Calculated properties

crystal & space group & case & method & result & measured \\
\hline
Ba$_{16}$AuZr$_3$O$_{24}$ & P-1 & - & r²SCAN0 & ρ 6.37 g/cm3; energy relative to the most stable decomposition products 74 meV per atom & - \\
TiO$_2$ (titanium(IV) oxide) & P-1 & (100) face & DFT-r2SCAN & γ$_{surf}$ 0.47 J m-2 & TiO2 (rutile, P42/mnm): mean surface energy 2.2 J/m² (anhydrous surface) \\
KSc9Zr4O2 & P-6m2 & - & DFT-r2SCAN & modulus of elasticity in shear 44 GPa; Young's modulus 109 GPa & - \\
NbPd$_3$Te(001) & Pmmn & - & DFT-r2SCAN & r2SCAN molecular adsorption energy of H$_2$S -0.10 eV & - \\
Ta$_9$TlGaTe$_4$ & P4/mmm & - & DFT-r2SCAN & ρ 11.75 g/cm3; energy relative to the most stable decomposition products 161 meV per atom; cohesive energy 5.84 eV per atom; total density of states (TDOS) at E$_F$ 0.67 per eV per atom & - \\
ZrTaBC & Cmcm & (010) surface, slab: large & the study of adsorption in BEEF-vdW (on RPBE's structures) & Bayesian error estimate for the CO adsorption energy (BEEF-vdW) 0.31 eV & - \\
rhombohedral perovskite lanthanum cobaltate & - & - & DFT-r2SCAN & formation energy per atom -2.54 eV per atom & formation enthalpy -1232 kJ/mol, or -2.554 eV/atom (powder, 298.15 K, acid solution calorimetry) \\
Zn$_2$Ti$_3$O$_8$ & P4$_3$32 & - & DFT-r2SCAN & self-trapped electron level depth 0.81 eV; stabilization energy due to electron self-trapping 0.12 eV; energy level below the CBM of an electron self-trapped on Ti 0.81 eV & - \\
SrIr$_4$Zn$_8$(110) & I4/mmm & - & DFT-r2SCAN & γ$_{surf}$ 1.41 J m-2 & - \\
Zr$_3$Ir$_3$GaSi$_2$(11-20) & P-62m & - & DFT-PBEsol & γ$_{surf}$ 2.35 J m-2 & - \\
Sn$_9$Sb$_6$OSe$_2$(11-22) & P31m & - & DFT-r2SCAN & γ$_{surf}$ 0.28 J m-2 & - \\
Sc$_2$Zr$_5$GeSe$_{14}$ & P-1 & - & DFT-r2SCAN & crystal elongation from the Wulff construction 1.07; flatness of the Wulff polyhedron 6.49; area fraction of the dominant facet family in the Wulff shape 77 % & - \\